First-principles data

At the HSE12 level, a neutral magnesium antisite on the cadmium site (Mg_Cd) (site 3 of 4) in MgCd2SeTe2 in Cm (36-atom supercell) shows a computed largest E_g near the Fermi energy of 2.209 eV and a computed occupied-unoccupied gap of 2.209 eV. As measured, undoped LiInSe2 (orthorhombic, Pna21) has a band gap of 2.86 eV (direct). At the r²SCANh level, a tellurium substitutional on selenium (Te_Se) in LiInSe2 in I4_1/amd (1 of 16 replaced) shows a computed largest E_g near the Fermi energy of 1.008 eV and a computed occupied-unoccupied gap of 1.008 eV. At the DFT-HSE06 level, a neutral missing nitrogen atom (v_N) (site 2 of 4) in Sc5InN6 in Pmmm (24-atom supercell) shows a computed largest E_g near the Fermi energy of 0.812 eV and a computed occupied-unoccupied gap of 0.000 eV. According to DFT-HSE06, a neutral Ba vacancy (site 2 of 2) in KBa2TlI6 in R3 (30-atom cell) has a computed largest E_g near the Fermi energy of 3.088 eV and a computed occupied-unoccupied gap of 1.634 eV. According to DFT-PBEsol, a neutral Ag-on-Bi antisite (site 1 of 2) in LiAgBi2Se4 in P2/m (32-atom cell) has a computed largest E_g near the Fermi energy of 0.499 eV and a computed occupied-unoccupied gap of 0.000 eV. According to r²SCAN0, a nitrogen substitutional on oxygen (N_O) (site 3 of 3) in Y2V2O7 in C2/m (1 of 21 replaced) (remark: doubtful) has a computed largest E_g near the Fermi energy of 2.416 eV. In experiments on InGa4N5 (alloy, P63mc), the band gap is 2.58 eV (film, 51 nm, band-edge photoluminescence peak). At the DFT-HSE06 level, a neutral missing nitrogen atom (v_N) (next to 2 Ga and 2 In) in InGa4N5 in Imm2 (30-atom supercell) shows a computed largest E_g near the Fermi energy of 2.231 eV and a computed occupied-unoccupied gap of 0.000 eV. According to PBE0@PBE, a neutral In-on-Ga antisite in InGaMgO4 in R3m (28-atom cell) has a computed largest E_g near the Fermi energy of 4.255 eV and a computed occupied-unoccupied gap of 4.255 eV. At the DFT-HSE06 level, Al substituting for Zn (site 3 of 6) in Mg2Zn6S5Se3 in P3m1 (1 in 18) (remark: doubtful: the k-mesh, or the interpolation on it, may be too coarse) shows a computed largest E_g near the Fermi energy of 2.315 eV. According to HSE06+D3(BJ), a germanium substitutional on gallium (Ge_Ga) in InGaSSe in C2/m (1 of 6 replaced) has a computed largest E_g near the Fermi energy of 0.593 eV, a computed occupied-unoccupied gap of 0.430 eV, a total spin moment m_s of the cell of 1 μ_B and a maximum local spin moment of 0.192 μ_B. According to BEEF-vdW, a tin substitutional on molybdenum (Sn_Mo) in rocksaline MgMoN2 (1 of 8 replaced) has a computed largest E_g near the Fermi energy of 0.442 eV and a computed occupied-unoccupied gap of 0.000 eV. According to DD-r²SCANH, a gallium substitutional on silicon (Ga_Si) (site 2 of 2) in GeSi2N4 in P2_1/m (dopant: Ga, 12.5%) has a computed largest E_g near the Fermi energy of 3.670 eV, a total spin moment m_s of the cell of 1 μ_B and a maximum local spin moment of 0.527 μ_B. According to DD-r²SCANH, an indium substitutional on niobium (In_Nb) in rhombohedral KNbO3 in R3m (1 of 7 replaced) (remark: doubtful: the moment doesn't fit the electron count, so bands are partly filled on this k-mesh) has a computed largest E_g near the Fermi energy of 3.456 eV, a computed occupied-unoccupied gap of 0.000 eV, a total spin moment m_s of the cell of 0.996 μ_B and a maximum local spin moment of 0.106 μ_B. According to DFT-HSE06, a gallium substitutional on boron (Ga_B) in Al2BAs3 in I-4m2 (1 of 5 replaced) has a computed largest E_g near the Fermi energy of 1.765 eV and a computed occupied-unoccupied gap of 1.765 eV. According to revTPSS, a neutral Ta vacancy in TaNbO5 in Pm (28-atom cell) has a computed largest E_g near the Fermi energy of 1.059 eV and a computed occupied-unoccupied gap of 0.000 eV. According to DFT-HSE06, Ga6AsSb5 in R3 has a computed largest E_g near the Fermi energy of 0.501 eV and a computed occupied-unoccupied gap of 0.501 eV.